First-principles data

Within PBEsol, CsK3Au2Bi2 (space group Pm) is found to have a computed E_g of 0.75 eV.

Within PBEsol, xenotime-type gadolinium orthoarsenate (+1.12% shear strain between [110] and [001]) (remark: without LO-TO splitting) is found to have a highest-frequency Γ mode without LO–TO splitting of 847 cm-1. Experimentally, unstrained GdAsO4 (I41/amd) has a highest zone-centre phonon of 887 cm⁻¹ (polarised Raman).

Within PBEsol, CdAgPO4 (space group I-4) is found to have a formation enthalpy of -1.53 eV per atom.

Within PBEsol, FrOsF₆ (space group R-3m, #166) (-2% biaxial strain in the (10-10) plane) is found to have a volume per atom of 19.2 Å³/atom.

SO2 (space group Aea2) was studied in PET-OMAD-S+D3(BJ) (machine-learned potential) (remark: without LO-TO splitting), where its highest-frequency Γ mode without LO–TO splitting equals 1277 cm-1. In the lab, SO2 (Aea2) shows a highest zone-centre phonon of 1322 cm⁻¹ (infrared absorption).

Within PBEsol, Hf₄RhPd (space group P4/mmm, #123) is found to have a volume per atom of 18.5 Å³/atom.

Ag₂TiCrS₄ (space group P2/m, #10) was studied in mBEEF, where its magnetic moment per atom equals 0.50 μB per atom.

Within GAM, antiperovskite Mg₃NBi is found to have a longitudinal acoustic velocity (polycrystalline average) of 4.771 km s⁻¹, a transverse sound velocity v_t of the polycrystalline aggregate of 2.875 km s⁻¹ and a Θ_D (elastic) of 360.7 K.

Within r2SCAN, Mg₂HgZnTe₄ (space group P3m1, #156) is found to have a crystal density of 5.211 g/cc, an average distance from each atom to its closest neighbor of 2.751 Å, a cell parameter a of 4.521 Å, a lattice parameter c of 14.86 Å and a mean bond length between the Te site and its 4 nearest neighbours of 2.775 Å.

Ti3S2O4 (space group C2/m) was studied in r2SCAN+D3(BJ), where its formation enthalpy equals -2.63 eV per atom.

CsBe₄P₃ (space group P4/mmm, #123) was studied in PET-OMat-S (machine-learned potential) (remark: without LO-TO splitting), where its highest-frequency Γ mode without LO–TO splitting equals 581 cm-1.

AlGa₃P₂Sb₂ (space group C2, #5) (-2% biaxial strain in the (100) plane) was studied in r2SCAN, where its cell parameter a equals 13.03 Å, its unit-cell parameter b equals 5.689 Å, its lattice parameter c equals 5.687 Å, its crystal density equals 4.744 g/cc, its average distance from each atom to its closest neighbor equals 2.431 Å and its min. Sb–1NN distance equals 2.612 Å.